Simulation summary

Cs2ClF2 (I4/mcm, no. 140) was studied in DFT (r2SCAN), where its mean atomic volume equals 30.6 Å³/atom.

Within DFT (r2SCAN), UAl2 (Fd-3m) is found to have a formation energy from the elements of -0.27 eV/atom. Measurements on it find a formation enthalpy of -23.6 kcal/mol (298 K).

La2PdPtGe6 (P4mm, no. 99) was studied in DFT (PBEsol), where its Allen–Dynes logarithmic average frequency equals 12.8 meV and its product λ⟨ω²⟩ of EPC constant and mean square phonon frequency equals 80 meV².

Within HSE06+D3, C4N4S4 (C2/m, no. 12) is found to have a calculated band gap of 2.78 eV.

thorium oxysulfide (ThOS) (P4/nmm, no. 129) was studied in DFT (r2SCAN), where its ρ equals 8.68 g cm⁻³, its energy relative to competing phases equals -103 meV atom⁻¹ and its cohesive energy of the solid equals 7.27 eV/atom. Experiment gives ThOS (P4/nmm) a density of 8.78 g/cm³ (tetragonal).

Hg3AsSe4Br (P6_3mc, no. 186) was studied in HSE06+D3, where its mean atomic volume equals 26.2 Å³/atom.

GdNiIn (P-62m) was studied in DFT (r2SCAN), where its mean atomic volume equals 20.4 Å³/atom.

Within DFT (r2SCAN), CaAcV2O6 (Imm2, no. 44) is found to have a largest site-resolved magnetic moment of 1.10 μ_B, a saturation magnetisation μ_0M_s of 0.00 T, a spin polarization ratio at the Fermi energy (absolute value) of 0.0 % and an energy of the lowest non-ferromagnetic order relative to the ferromagnetic state of -34 meV per magnetic atom.

ScTi3S6 (P1, no. 1) was studied in DFT (PBE), where its formation energy from the elements equals -1.54 eV/atom.

Within r2SCAN+U, NaVF3 (Imma, no. 74) is found to have a net magnetization of 0.00 μ_B/atom.

Within rev-vdW-DF2, cubic Zr2C (Fd-3m) is found to have a mean atomic volume of 17.2 Å³/atom.

Within r2SCAN+rVV10, Rb3SbSe2F4 (C2, no. 5) is found to have a mean atomic volume of 24.1 Å³/atom.

CsAu2Te (R-3m, no. 166) was studied in r2SCAN+rVV10, where its calculated band gap equals 1.82 eV.

Within G₀W₀@r2SCAN, before the exciton, SrBe2(PO4)2 (P-3, no. 147) is found to have a calculated G₀W₀ quasiparticle gap (excitonic effects neglected) of 9.35 eV.

Within DFT (r2SCAN), CuNi3Sn2S8 (Imm2, no. 44) (remark: the magnetic order is undecided) is found to have a largest site-resolved magnetic moment of 1.13 μ_B, a saturation magnetisation μ_0M_s of 0.05 T and a spin polarization ratio at the Fermi energy (absolute value) of 100 %.

Within DFT (r2SCAN), Co3S8 (R-3) is found to have a formation energy from the elements of -0.36 eV/atom.

Within DFT (PBE), MgV3Ni2B4 (Pmmm) is found to have a net magnetization of 0.00 μ_B/atom.

Within r2SCAN+U, Cu2CoO4 (Fd-3m) is found to have a formation energy from the elements of -0.92 eV/atom.

Within HSEsol, ordered Ba0.5Sr0.5AgP (Pmma, no. 51) is found to have a calculated lowest direct bandgap of 0.77 eV, a ρ of 5.80 g cm⁻³ and an energy relative to competing phases of 9 meV atom⁻¹.

Within DFT (PBE), Y2Ir5B2 (R-3m, no. 166) is found to have a formation energy from the elements of -0.74 eV/atom.

Within DFT (r2SCAN), rock-salt scandium bismuthide (Fm-3m, no. 225) is found to have a mean atomic volume of 27.1 Å³/atom.

Within r2SCAN+U fit to orders, Monte Carlo, manganese dichloride (MnCl2) (Pnnm, no. 58) (transition: Néel) is found to have an antiferromagnetic ordering temperature T_N by total-energy mapping of 91 K. In experiments on MnCl2 (R-3m), the Néel temperature is 2 K (approximate, susceptibility anomaly, magnetic susceptibility).

Within r2SCAN+rVV10, LiNiRuF6 (P312, no. 149) is found to have a formation energy from the elements of -2.31 eV/atom.

TaMoN (P4/nmm, no. 129) was studied in DFT (r2SCAN), where its mean atomic volume equals 12.3 Å³/atom. Experimentally, TaMoN (P4/nmm) has a volume of 12.34 Å³/atom (diffraction).

Cs5MnO4 (P-1, no. 2) was studied in DFT (r2SCAN), where its mean atomic volume equals 27.5 Å³/atom.

NiHf2S4 (C2/m, no. 12) was studied in DFT (r2SCAN), where its magnetovolume expansion equals 0.35 % and its magnetic deformation parameter (ΣM) equals 0.28 %.

Within r2SCAN+U, perovskite GdTiO3 is found to have a formation energy from the elements of -3.55 eV/atom.

Within HSEsol, pyrite-type MgSe2 (Pa-3, no. 205) is found to have a calculated band gap of 2.62 eV.

Within DFT (PBE), CeIr3 (P6_3/mmc, no. 194) is found to have a formation energy from the elements of -0.45 eV/atom.

Within r2SCAN+rVV10, NaTiVO5 (Pmn21) is found to have a net magnetization of 0.00 μ_B/atom.

Within an optimally tuned hybrid (PBE-based, with a spin-orbit correction), Sr2AlNbO6 (Fm-3m) is found to have a calculated difference between the minimum direct gap and the fundamental gap with the optimally tuned hybrid functional of 0.00 eV.

mercuric selenide (HgSe) (P3_221, no. 154) was studied in DFT (PBE), where its formation energy from the elements equals -0.20 eV/atom. Measurements on HgSe (F-43m) find a formation enthalpy of -10.4 kcal/mol (298 K).